First-principles data

SiC (space group No. 65), at 6 GPa by BEEF-vdW → volume 13.9 Å³/atom; vs expt.: SiC (R3m) at ambient pressure: volume = 10.35 Å³/atom (diffraction)
CuCsSe (space group No. 11) by DFT (r2SCAN) → volume 36.8 Å³/atom
FeNbW (space group No. 74) by DFT (PBEsol) → formation energy 0.23 eV/atom
AuNaF4 (space group No. 12) by DFT (r2SCAN) → highest zone-centre vibration of the computed cell 591.6 cm⁻¹